Simulation summary

Formula; Symmetry; expt.; Method; Remark; Formation energy from the elements [eV per atom]
HfBC; P63/mmc; -; r²SCAN; -; -0.33
KNa2AuO2; Pnnm; -; N12; -; -1.00
Nb2SO3; Pm; -; TM; doubtful: it includes the strain energy of another functional's geometry; -2.01
Nb6AlGa; Pm-3; -; SOGGA; -; -0.21
Y2H2O2SeS; Pm; -; mBEEF; doubtful: it includes the strain energy of another functional's geometry; -2.18
Mg5CdTeS2Se3; Pmm2; -; revTPSS; doubtful: it includes the strain energy of another functional's geometry; -1.16
ScTaAl4; F-43m; -; RPA@r2SCAN; -; -0.36
Y3Ga; Pm-3m; -; OFR2; -; -0.24
L10 MnNi; P4/mmm; -; HSE; -; -0.43
La3C; R-3m; -; MACE-MPA-0 (machine-learned potential); -; -0.05
LiInZrSe3; P21/m; -; r2SCAN+rVV10; -; -1.19
AgInSTe; I212121; -; GGA-PBEsol; -; -0.30
TiTaW2Mo4; R-3m; -; r2SCAN+rVV10; doubtful: it includes the strain energy of another functional's geometry; -0.13
Au3Pd; Pmm2; Au3Pd (alloy, Fm-3m): formation enthalpy -32 kJ/mol (298 K, direct reaction calorimetry); PET-MAD-S 1.6 (machine-learned potential); -; -0.04
Au2GeSe3; Imm2; -; rev-vdW-DF2; -; 0.02
RbK4CuO2S; P4/mmm; -; r2SCAN+D3(BJ); doubtful: it includes the strain energy of another functional's geometry; -1.24
BaTiMnAs2O; Pmmm; -; GGA-PBEsol; -; -1.32
Mg2LuZn4; I4/mmm; -; PET-OMAD-S (machine-learned potential); -; -0.18
HfPtSn2S8; C2/m; -; r²SCAN; -; -0.79
HfNb2V3N6; P312; -; DFT-LDA; -; -1.40
Y2PdSi; Amm2; -; HSE; -; -0.99
W3Cu; Pm-3n; -; DFT-LDA; -; 0.25
ZnSiGeO5; C2/c; -; GGA-PBEsol; -; -2.01
V2GaC; R-3m; -; BLYP; doubtful: it includes the strain energy of another functional's geometry; -0.43
Al2SeSTe; Cc; -; r2SCAN+D3(BJ); doubtful: it includes the strain energy of another functional's geometry; -0.96
Tl2SnSTe2; P3m1; -; PET-OMAD-S (machine-learned potential); -; -0.24
ZrTaTiSi6; P2; -; GGA-PBEsol; -; -0.62
TaZnAl2; I4/mmm; -; SevenNet-l3i5 (machine-learned potential); -; -0.21
Au2CdSiSe4; I-42m; -; rSCAN; doubtful: it includes the strain energy of another functional's geometry; -0.28
AuInPd2; P4/mmm; -; DFT-LDA; doubtful: it includes the strain energy of another functional's geometry; -0.37
WFe2; Fd-3m; -; SevenNet-l3i5 (machine-learned potential); -; -0.08
HfSe; F-43m; -; DFT-LDA; -; -0.38